CuCo2S4 (Fd-3m): calculated and measured properties

Band gap: calculated: GGA-PBEsol 0.00 eV; r²SCAN 0.00 eV; WC 0.00 eV; MS2 0.00 eV; LDA 0.00 eV; GGA-PBE 0.00 eV; HSE 0.00 eV; TPSS 0.00 eV; r2SCAN+rVV10 0.00 eV | experiment: 0 eV (a metal, no gap)
Resistivity at 300 K: calculated: r²SCAN 93 μΩ cm; GGA-PBEsol 145 μΩ cm | experiment: 400 μΩ cm (295 K, room-temperature literature value)
Density: calculated: GGA-PBEsol 5.069 g/cm³; GGA-PBE 4.83 g/cm³; r²SCAN 4.91 g/cm³; r2SCAN+rVV10 4.96 g/cm³ | experiment: 4.83 g/cm³ (carrollite, calculated from X-ray cell); 4.84 g/cm³ (carrollite); 4.85 g/cm³ (carrollite, mineral, given as specific gravity); 4.8 g/cm³ (carrollite)
Superconducting temperature: calculated: r²SCAN 2.1 K; r2SCAN, by Allen and Dynes formula 2.5 K; r2SCAN, by McMillan's formula 2.5 K; anisotropic Eliashberg theory in r2SCAN 2.1 K; isotropic Eliashberg theory in r2SCAN 2.1 K | experiment: 4.2 K (by resistivity, susceptibility and heat capacity, on a polycrystal)
Volume: calculated: PET-OMat-S (machine-learned potential) 15.16 Å³/atom; CHGNet 0.3.0 (machine-learned potential) 15.28 Å³/atom; r2SCAN+rVV10 14.8 Å³/atom; GGA-PBE 15.21 Å³/atom; GGA-PBEsol 14.5 Å³/atom; SevenNet-0 (machine-learned potential) 15.22 Å³/atom; r²SCAN 14.96 Å³/atom; MACE-MPA-0 (machine-learned potential) 15.33 Å³/atom; LDA 14.08 Å³/atom | experiment: 15.14 Å³/atom (diffraction)
Lattice constant a: calculated: r²SCAN 9.425 Å; GGA-PBEsol 9.328 Å; GGA-PBE 9.479 Å | experiment: 9.478 Å (carrollite, powder); 9.46 Å (spinel); 9.463 Å (295 K, powder XRD); 9.482 Å (spinel)